Simulation summary

Sr<sub>2</sub>NiNbO<sub>6</sub> in I4/mmm, No. 139 by DFT (r2SCAN) -> calculated band gap E<sub>g</sub> 0.84 eV
MnPtF6 in R-3 by DFT (r2SCAN) -> volume per atom 13.3 Å³ per atom; vs measured: volume = 13.30 Å³/atom (diffraction)
Cs<sub>2</sub>LiAlSb<sub>2</sub> in Ibam, No. 72 by DFT (PBE) -> volume per atom 36.0 Å³ per atom
NaScHfO<sub>4</sub> in Cmc2<sub>1</sub>, No. 36 by hybrid DFT (HSE06) -> calculated band gap E<sub>g</sub> 4.88 eV